First-principles data

AM05 gives HfSiC2 (P3m1, no. 156) (at a pressure of 2 GPa) a computed bandgap energy of 1.18 eV.
GW (G0W0 from PBE) predicts that rock salt PbSe (Fm-3m, no. 225) (uniaxially strained by -2% along [001]) has a computed bandgap energy of 0.52 eV. Experiment gives unstrained PbSe (halite, Fm-3m) a band gap of 0.27 eV.
r2SCAN predicts that vacancy-ordered double perovskite SnRb2Cl6 (at a pressure of 2 GPa) has a computed bandgap energy of 2.91 eV. In experiments on SnRb2Cl6 (Fm-3m) at ambient pressure, the optical gap is 4.42 eV (powder, diffuse reflectance).
r2SCAN predicts that zinc blende ZnSe (uniaxially strained by -1.6% along [001]) has a computed bandgap energy of 1.83 eV. In the lab, unstrained ZnSe (zincblende, F-43m) shows a band gap of 2.7 eV (298 K).
PBEsol predicts that Ta2HfCN2 (P3m1, no. 156) has a computed bandgap energy of 0.00 eV.
mBJ gives GaSrGeH (P3m1, no. 156) ((0001) plane strained biaxially by +1.5%, remaining dimensions unchanged) a computed bandgap energy of 0.95 eV.
PBEsol predicts that alpha-AlLiO2 has a computed bandgap energy of 6.34 eV.
PBEsol predicts that BaTe (Fm-3m, no. 225) (in the PbTe lattice) (remark: doubtful) has a computed bandgap energy of 0.70 eV.
HSE06 gives Zn2CaP2 (P-3m1, no. 164) a computed bandgap energy of 1.52 eV.
WC predicts that breithauptite (NiSb) (P63/mmc) (-3% uniaxial strain along [0001]) has a computed bandgap energy of 0.00 eV.
r2SCAN gives delta-SnAu (P6_3/mmc, no. 194) ((11-20) in-plane biaxial strain of -1.6%) a computed bandgap energy of 0.00 eV. Experiment gives unstrained SnAu (B8_1, P63/mmc) a band gap of 0 eV (a metal, no gap).
RPBE gives ordered Hf0.5Ti0.5Ge (P4/mmm, no. 123) a computed bandgap energy of 0.00 eV.